Computed values

Compound, Symmetry, Case, expt., Theory, Result
mullite-type Bi2Ga4O9, -, -, "volume 12.95 Å³/atom (300 K, diffraction)", HSE06, volume 13.1 Å³/atom
cobalt blue (CoAl2O4), -, -, -, r2SCAN+U, magnetic moment 0.00 μB/atom
KAg2SbS4, I-42m, -, -, an optimally tuned hybrid (PBE-based), tuned share of exact exchange at short range 28.7 %; spread of the Wannier function that it's tuned on 1.98 Å²
GeSiS4, I-4, -, -, "the study of doping limits (r2SCAN+rVV10, against HSE06's band edges)", n-type doping limit below the conduction-band bottom 0.32 eV; p-type doping limit above the valence-band top 0.13 eV; higher doping limit 0.32 eV
MoSi2-type HfPd2, -, neutral palladium-site vacancy, -, r2SCAN with the RPA's correction, energy of a vacancy of the most electronegative element with the RPA's correction 2.28 eV
Ti3Nb2C5, C2/m, -, -, r2SCAN, calculated band gap 0.00 eV
HfMoC2, R-3m, -, -, r2SCAN, density 10.99 g/cm³; energy above competing phases 111 meV/atom; cohesive energy 7.33 eV/atom; states at Fermi level 0.31 per eV per atom
(110) orthorhombic Ni4Nb2O9 surface, Pbcn, -, -, r2SCAN+U+rVV10, surface energy 1.46 J/m2
SrNiIn4, Pmma, -, -, r2SCAN, density 7.02 g/cm³; energy above competing phases 51 meV/atom; cohesive energy 3.03 eV/atom; states at Fermi level 0.39 per eV per atom
BaHf7AsO16, P1, -, -, r2SCAN, shear modulus 73 GPa; Young's modulus 192 GPa
HoSeBr, Pmmn, -, -, r2SCAN+D4, density 5.85 g/cm³; energy above competing phases -6 meV/atom
Sc2Ge2O7, Fd-3m, -, -, r2SCAN+rVV10, volume 10.0 Å³/atom
Ba3Hf2Se7, I4/mmm, -, -, HSE06, calculated band gap 1.02 eV
ilmenite CdSnO3, R-3, -, "CdSnO3 (perovskite type, Pnma): density 7.615 g/cm³ (X-ray cell volume)", r2SCAN, density 7.12 g/cm³; energy above competing phases 0 meV/atom; cohesive energy 4.18 eV/atom
Mg2Ge3O8, P63mc, -, -, HSE06, magnetic moment 0.00 μB/atom
(201) ScCoSn surface, Pnma, -, -, r2SCAN, surface energy 1.44 J/m2